Simulation summary

When ZrV4Ni5Sn5 in R3m is calculated with DFT (PBE), the ΔHf is -0.17 eV atom⁻¹.
We ran r2SCAN meta-GGA on SnLa2TiO6 in R-3 and found that its ΔHf is -3.06 eV atom⁻¹.
When NaSn5 in P-421m is calculated with r2SCAN meta-GGA, the ΔHf is -0.07 eV atom⁻¹.
When MnPtPdNi in Pmmm is calculated with DFT (PBE) (remark: doubtful: it includes the strain energy of another functional's geometry), the ΔHf is -0.20 eV atom⁻¹.
We ran optB88-vdW on In4Al2As5Sb in Cm (remark: doubtful: it includes the strain energy of another functional's geometry) and found that its ΔHf is -0.28 eV atom⁻¹.
We ran DFT (PBEsol) on Al3PAs2 in P3m1 and found that its ΔHf is -0.47 eV atom⁻¹.
We ran DFT-LDA on elpasolite Cs2LiLaI6 and found that its ΔHf is -1.81 eV atom⁻¹.
We ran PET-OMAD-S (machine-learned potential) on Sc2ZrAs2Se2 in Pmmm and found that its ΔHf is -1.29 eV atom⁻¹.
When HfVRe in Imma is calculated with DFT (PBEsol), the ΔHf is -0.41 eV atom⁻¹.
When Hf2TaC3 in P-3m1 is calculated with revPBE (remark: doubtful: it includes the strain energy of another functional's geometry), the ΔHf is -0.92 eV atom⁻¹.
When ordered Mg0.5Zn0.5O in P3m1 is calculated with revPBE (remark: doubtful: it includes the strain energy of another functional's geometry), the ΔHf is -1.90 eV atom⁻¹.
When SiGe11 in P3m1 is calculated with DFT (PBEsol), the ΔHf is 0.02 eV atom⁻¹.
When RuCo7 in Cmm2 is calculated with DFT (PBEsol) (remark: doubtful: it includes the strain energy of another functional's geometry), the ΔHf is 0.08 eV atom⁻¹.
We ran DFT (PBEsol) on In2GaAs3 in P63mc (remark: doubtful: it includes the strain energy of another functional's geometry) and found that its ΔHf is -0.19 eV atom⁻¹.
We ran SevenNet-l3i5 (machine-learned potential) on silver gallium oxide in Cmmm and found that its ΔHf is -1.10 eV atom⁻¹.
When cubic calcium zirconate in Pm-3m is calculated with DFT (PBE) (remark: doubtful), the ΔHf is -3.12 eV atom⁻¹. In the lab, CaZrO3 (Pnma) shows a formation enthalpy of -1767 kJ/mol (298 K, Kubaschewski's thermochemical tables).
When SnHfO4 in I41md is calculated with DFT (PBE), the ΔHf is -2.57 eV atom⁻¹.
When BiRuO3 in R3c is calculated with DFT (PBEsol) (remark: doubtful: it includes the strain energy of another functional's geometry), the ΔHf is -0.98 eV atom⁻¹.
We ran DFT-LDA on SnGeBi4Te8 in C2/m (remark: doubtful: it includes the strain energy of another functional's geometry) and found that its ΔHf is -0.14 eV atom⁻¹.
We ran PW91 on HfMo2N3 in Cm (remark: doubtful: it includes the strain energy of another functional's geometry) and found that its ΔHf is -0.80 eV atom⁻¹.
We ran optB88-vdW on PbGa2H2 in P-3m1 (remark: doubtful: it includes the strain energy of another functional's geometry) and found that its ΔHf is 0.20 eV atom⁻¹.
When polydymite (trinickel tetrasulfide) is calculated with PET-OMat-S (machine-learned potential), the ΔHf is -0.39 eV atom⁻¹. When Ni3S4 (Fd-3m) is measured, the formation enthalpy is -301.2 kJ/mol (298 K).
We ran DFT (PBE) on a two-dimensional structure of Y2Te2S and found that its ΔHf is -1.55 eV atom⁻¹.
When Au2ScGaS4 in P-3m1 is calculated with DFT (PBE), the ΔHf is -0.81 eV atom⁻¹.